[r²SCAN shifted to the HSE06 gap] RaTi(PO4)2 in C2/m, No. 12: refractive index at 589 nm (at 23° from c) = 1.79, refractive index at 589 nm (along b) = 1.80, refractive index at 589 nm (at 27° from a) = 1.85
[r²SCAN+rVV10 shifted to the HSE06 gap] platinum iridium oxide Pt2IrO6 in C2/m, No. 12: refractive index at 589 nm (at 42° from c) = 2.70, refractive index at 589 nm (at 9° from b) = 3.82, refractive index at 589 nm (at 43° from a) = 3.94
[r²SCAN+rVV10 shifted to the HSE06 gap] lithium calcium hafnium chloride Li2CaHfCl8 in P-1, No. 2: refractive index at 589 nm (at 43° from b) = 1.74, refractive index at 589 nm (at 21° from c) = 1.78, refractive index at 589 nm (at 36° from a) = 1.80
[r²SCAN+U shifted to the HSE06 gap] cerium yttrium chloride CeYCl3 in C2/m, No. 12: refractive index at 589 nm (nearly perpendicular to the ac plane) = 1.94, refractive index at 589 nm (at 6° from a) = 1.77, refractive index at 589 nm (nearly perpendicular to the ab plane) = 2.43
[r²SCAN+U+rVV10 shifted to the HSE06 gap] Co(HSeO3)2·2H2O in P2_1/c, No. 14: refractive index at 589 nm (at 46° from c) = 1.71, refractive index at 589 nm (along b) = 1.82, refractive index at 589 nm (at 16° from a) = 1.83
[r²SCAN shifted to the HSE06 gap] Sn2GeF6 in P-1, No. 2: refractive index at 589 nm (at 51° from a) = 1.82, refractive index at 589 nm (at 13° from b) = 1.83, refractive index at 589 nm (at 37° from c) = 1.85
[r²SCAN+rVV10 shifted to the HSE06 gap] strontium lead cadmium chloride Sr2PbCdCl8 in P2/m, No. 10: refractive index at 589 nm (at 45° from c) = 1.79, refractive index at 589 nm (at 45° from a) = 1.82, refractive index at 589 nm (along b) = 1.86
[r²SCAN+rVV10 shifted to the HSE06 gap] C24H38N4NiO4P2S4 in P-1: refractive index at 589 nm (at 41° from a) = 1.64, refractive index at 589 nm (at 24° from b) = 1.77, refractive index at 589 nm (at 48° from c) = 2.05
[r²SCAN+rVV10 shifted to the HSE06 gap] Cs2NpBr2Cl4 in I4/mmm, No. 139: refractive index at 589 nm (across c) = 1.77, refractive index at 589 nm (along c) = 1.81
[r²SCAN+rVV10 shifted to the HSE06 gap] 3R-zinc indium sulfide: refractive index at 589 nm (across c) = 2.65, refractive index at 589 nm (along c) = 3.09 [experiment: refractive index 2.5 (single crystal, at 480 nm, interference fringes at 10 micrometre wavelength)]
[r²SCAN shifted to the HSE06 gap+SOC] lithium lead yttrium telluride LiPb2YTe4 in P2/m, No. 10: refractive index at 589 nm (nearly perpendicular to the bc plane) = 3.96, refractive index at 589 nm (along b) = 4.30, refractive index at 589 nm (at 4° from c) = 4.47
[r²SCAN shifted to the HSE06 gap] CoAsP in P2_1, No. 4: refractive index at 589 nm (at 41° from a) = 4.93, refractive index at 589 nm (along b) = 5.01, refractive index at 589 nm (at 16° from c) = 5.12